First-principles data

PbZn₄Cu₅ (P4/mmm, No. 123) by r2SCAN -> density of states within about 0.2 eV of the Fermi energy 0.272 states/eV per atom
Ti₂Si (I4/mcm, No. 140) by RPA@r2SCAN -> heat of formation -0.65 eV atom⁻¹
KCN (R3m, No. 160) by HSE06 (remark: doubtful) -> electron effective mass 0.83 m_0
δ-Al₃Pd₂, uniaxially strained by -2% along [11̄00] by TM -> density of states within about 0.2 eV of the Fermi energy 0.240 states/eV per atom
H₄CrO₂Cl₂ (C2/m, No. 12), magnetic ordering: UUD by HSE06 -> calculated VBM–CBM gap 3.84 eV
FeLaO₃ (R3̄c, No. 167), up-up-down-down magnetic structure by HSEsol -> net magnetic moment μ 0.00 Bohr magnetons per atom [experiment: FeLaO3 (orthorhombic perovskite, Pnma): saturation moment per atom 0.0088 μB (single crystal, in a saturating field, weak ferromagnetic moment of canted antiferromagnet, bulk)]
ZrIn3 (I4/mmm) by OFR2 -> density of states within about 0.2 eV of the Fermi energy 0.350 states/eV per atom, average Fermi velocity 6.436 10⁵ m/s
Ge₃C₂ (I4̄m2, No. 119) by r2SCAN (remark: doubtful: it includes the strain energy of another functional's geometry) -> heat of formation 0.85 eV atom⁻¹
In₄Ga₃As₄Sb₃ (R3m, No. 160), biaxial ε∥ = +1%, (0001) plane by SOGGA11 -> strain energy per atom 1.884 meV atom⁻¹, direction-averaged in-plane stress σip (positive for tension) 0.963 GPa
Ga₄In₃P₆As (Cm, No. 8), biaxial ε∥ = -2.25%, (100) plane by HSE06 -> calculated direct band gap 1.901 eV
Ta₂AuCuAg₄Te₈ (I4̄m2, No. 119) by r2SCAN -> calculated density 6.795 g/cc, average nearest-neighbor distance 2.676 Å, unit-cell edge length a 9.093 Å, length of lattice vector c 12.27 Å, mean Ta-site bond distance (CN = 4) 2.688 Å
KSbSe2 (P4/mbm) by r2SCAN -> V/N 29.5 Å3/atom [experiment: KSbSe2 (P-1): volume 30.48 Å³/atom (diffraction)]
MnNbO3 (R-3c) by PET-OMat-S (machine-learned potential) -> G_VRH 26.15 GPa, VRH Young's modulus 74.68 GPa, c11 292.5 GPa, c12 153.9 GPa, c13 145.2 GPa, c33 168.2 GPa
Ni3Zn2PtCu9 (Cm) by HISS -> density of states within about 0.4 eV of the Fermi energy 0.313 states/eV per atom
Mn2Hf2CSi2 (I4/mmm), spins ferromagnetic by HSE06 -> density of states within about 0.4 eV of the Fermi energy 0.353 states/eV per atom, spin polarisation in the vicinity of the Fermi level 8.71 %, highest spin magnetic moment among all atomic sites 1.585 μ_B
Ca2LaNbO6 (C2/m) by HSE06 -> V/N 14.2 Å3/atom
SnHf₂O (Fdd2, No. 43), at 4 GPa by HSE06 -> V/N 17.7 Å3/atom
AlCuMg₂Se₄ (I4̄2m, No. 121) by HSE06 -> V/N 24.0 Å3/atom
CrMgRbCsH₆ (P3m1, No. 156), AFM, alternating (0001) planes by HSE06 -> net magnetic moment μ 0.00 Bohr magnetons per atom
InCuAg₂S₄ (I4̄2m, No. 121), biaxial ε∥ = +1.6%, (001) plane by r2SCAN -> V/N 22.1 Å3/atom
ScZr8 (P6/mmm) by PBEsol -> V/N 22.2 Å3/atom
YbSe (Pm-3m), on the lattice of PuSe by MS0 (remark: 4f levels left out) -> calculated VBM–CBM gap 0.72 eV [experiment: unstrained YbSe (Fm-3m): band gap 1.35 eV (lower end of a quoted experimental range)]
MgZr3P (Pm-3m) by SCAN -> density of states within about 0.2 eV of the Fermi energy 0.634 states/eV per atom
RhMgIn3 (Pm-3m) by AM05 (remark: doubtful: it includes the strain energy of another functional's geometry) -> heat of formation 0.00 eV atom⁻¹
NiPt₂Co₃Pd₂ (I4̄m2, No. 119), biaxial ε∥ = +1.5%, (100) plane by HSE06 -> net magnetic moment μ 1.14 Bohr magnetons per atom
BiHfSc (P4/nmm, No. 129) by HSEsol -> density of states within about 0.2 eV of the Fermi energy 0.582 states/eV per atom
VNiO₄ (Imma, No. 74) by PBEsol (remark: doubtful) -> heat of formation -1.67 eV atom⁻¹
Zn₂Ba (C2/c, No. 15) by BEEF-vdW -> V/N 27.7 Å3/atom
WMoGeSi3 (P4mm), +0.75% biaxial strain in the (001) plane by LAK -> calculated VBM–CBM gap 0.00 eV
Pt₂SnTiS₈ (C2/m, No. 12), uniaxially strained by +0.8% along [001] by GFN1-xTB (tight binding) (remark: doubtful) -> electron effective mass 0.95 m_0
La₂Ba₂O₅ (P2₁/c, No. 14), biaxial ε∥ = +1.5%, (001) plane by GW (G0W0@PBEsol) -> calculated VBM–CBM gap 5.46 eV
cubic perovskite PbCsBr₃, uniaxially strained by -4.5% along [001] by r2SCAN -> V/N 40.4 Å3/atom [experiment: unstrained PbCsBr3 (Pm-3m): volume 40.45 Å³/atom (diffraction)]